Simulation summary

* C3Ru2 in P63/mmc: MACE-MPA-0 (machine-learned potential) volume 9 A^3/atom
* PbSSnTe in Pmm2, +1.5% biaxial strain in the (001) plane: r²SCAN volume 32 A^3/atom
* FeNi in R-3m: EAM (force field) volume 11 A^3/atom [experimental value: FeNi (P4/mmm): volume 11.49 Å³/atom (diffraction)]
* O5Rb2Sn2 in P4/mmm: SevenNet-0 (machine-learned potential) volume 17 A^3/atom
* GePb3C6 in Cm: PBE volume 18 A^3/atom
* Pt in Fm-3m: CHGNet 0.3.0 (machine-learned potential) volume 16 A^3/atom [experimental value: volume 15.09 Å³/atom (diffraction)]
* CuIn4AuSn4 in C2: PET-OMat-S (machine-learned potential) volume 25 A^3/atom
* C3Ge3PbSi5 in Cm: SevenNet-0 (machine-learned potential) volume 16 A^3/atom
* C2N3Nb3Zr2 in Cm, +4.5% uniaxial strain along [100]: PET-OMAD-S (machine-learned potential) volume 11 A^3/atom
* Zr3N2O3 in Cmcm, at 6 GPa: PBE (remark: doubtful) volume 14 A^3/atom
* cubic BaO3Zr: PET-MAD-S 1.6 (machine-learned potential) volume 15 A^3/atom [experimental value: volume 14.73 Å³/atom (diffraction)]
* B2InN2Sb in P3m1, at 6 GPa: r²SCAN+rVV10 volume 12 A^3/atom
* AlAsBN in R3m: LDA volume 12 A^3/atom
* Cr2F8InLi in I422, +2.4% biaxial strain in the (001) plane: PBE volume 13 A^3/atom
* Ag3Sn in Pm-3m: PET-OMAD-S (machine-learned potential) volume 18 A^3/atom [experimental value: Ag3Sn (Pmmn): volume 18.49 Å³/atom (diffraction)]
* FeB-type SiTi, -2% uniaxial strain along [100]: MACE-MPA-0 (machine-learned potential) volume 15 A^3/atom
* CsCl-type AlPd, at 5 GPa: PET-OMAD-S (machine-learned potential) volume 14 A^3/atom
* AlAs3In2 in P3m1: r²SCAN+rVV10 volume 26 A^3/atom
* Fe2O3 in R-3c: PBE volume 9 A^3/atom [experimental value: volume 10.06 Å³/atom (diffraction)]
* Zn2PCl in P3m1, +0.75% biaxial strain in the (0001) plane: PBEsol+D3(BJ) volume 21 A^3/atom
* Al2Ge2LaNa in Pmm2: PET-MAD-S 1.6 (machine-learned potential) volume 24 A^3/atom
* AlCoRuSn in P4mm, +2% biaxial strain in the (001) plane: CHGNet 0.3.0 (machine-learned potential) volume 15 A^3/atom
* Hf2CS MAX phase in P63/mmc: PET-OMAD-S (machine-learned potential) volume 14 A^3/atom
* cubic perovskite CaH3Pd: SevenNet-l3i5 (machine-learned potential) volume 10 A^3/atom